DFT results

| Formula | Symmetry | System | Functional | Result | expt. |
|---|---|---|---|---|---|
| NaAsSe2 | R-3m | - | DFT (r2SCAN) | C33 68.92 GPa; C44 27.21 GPa; Poisson's ratio (Hill) 0.232; polycrystalline longitudinal elastic wave velocity vl 4.293 km/s; shear sound speed (polycrystalline) 2.536 km/s; Debye temperature from elastic wave velocities 293.9 K | - |
| SnWS2Se2 | P3m1 | - | rVV10 | C33 43.76 GPa; C44 11.03 GPa; Poisson's ratio (Hill) 0.265 | - |
| 1T-SnSSe | - | - | PBE+D3(BJ) | C33 31.15 GPa; C44 10.96 GPa | - |
| CdS | P6_3mc | on the lattice of CdSe | DFT (PBE) | C33 57.45 GPa; C44 16.43 GPa; Poisson's ratio (Hill) 0.227; polycrystalline longitudinal elastic wave velocity vl 3.584 km/s; shear sound speed (polycrystalline) 2.129 km/s; Debye temperature from elastic wave velocities 226.9 K | unstrained CdS (P63mc): C33 = 94.4 GPa; unstrained CdS (hexagonal, P63mc): C44 = 14.9 GPa (single crystal, constant electric field), Poisson's ratio = 0.38 (polycrystal, 293 K); unstrained CdS (hexagonal, point group 6mm, P63mc): longitudinal speed of sound = 4500 m/s (single crystal, extensional mode), transverse speed of sound = 1.8 km/s (single crystal, shear mode); unstrained CdS (wurtzite, P63mc): Debye temperature = 220 K |
| ordered In0.5Al0.5N | P3m1 | - | DFT (PBEsol) | C33 333.1 GPa; C44 62.37 GPa; Poisson's ratio (Hill) 0.297; Vickers hardness (empirical model) 11.48 GPa; polycrystalline longitudinal elastic wave velocity vl 6.947 km/s; shear sound speed (polycrystalline) 3.731 km/s | - |
| tetragonal ZrO2 | - | - | optB88-vdW | C33 276.7 GPa; C44 19.41 GPa; Poisson's ratio (Hill) 0.345; polycrystalline longitudinal elastic wave velocity vl 6.546 km/s; shear sound speed (polycrystalline) 3.188 km/s; Debye temperature from elastic wave velocities 472.2 K | Poisson's ratio = 0.31 (298 K, partially stabilised with 3 mol% Y2O3); ZrO2 (phase not stated): longitudinal speed of sound = 7020 m/s, or 7.02 km/s (ceramic, sample density 5.70 g/cm3), transverse speed of sound = 3660 m/s (ceramic, sample density 5.70 g/cm3) |
| LiO4I | I4_1/a | - | DFT (PBE) | C33 6.87 GPa; C44 10.86 GPa; Poisson's ratio (Hill) 0.226; polycrystalline longitudinal elastic wave velocity vl 2.728 km/s; shear sound speed (polycrystalline) 1.623 km/s; Debye temperature from elastic wave velocities 217.1 K | - |
| MgHg2PAs | P3m1 | - | DFT (PBEsol) | C33 84.96 GPa; C44 17.90 GPa | - |
| ZrSSe | P3m1 | - | optB88-vdW | C33 39.90 GPa; C44 10.41 GPa | - |
| Y2Se3 | R-3m | - | PBE+D3(BJ) | C33 42.83 GPa; C44 9.67 GPa; Poisson's ratio (Hill) 0.272 | - |
| Ca2ZrTiO6 | P4/mmm | on the lattice of Sr2ZrTiO6 | DFT (PBE) | C33 277.8 GPa; C44 73.00 GPa | - |
| AgBiO2 | R-3m | - | optB88-vdW | C33 180.5 GPa; C44 12.58 GPa; Poisson's ratio (Hill) 0.380 | - |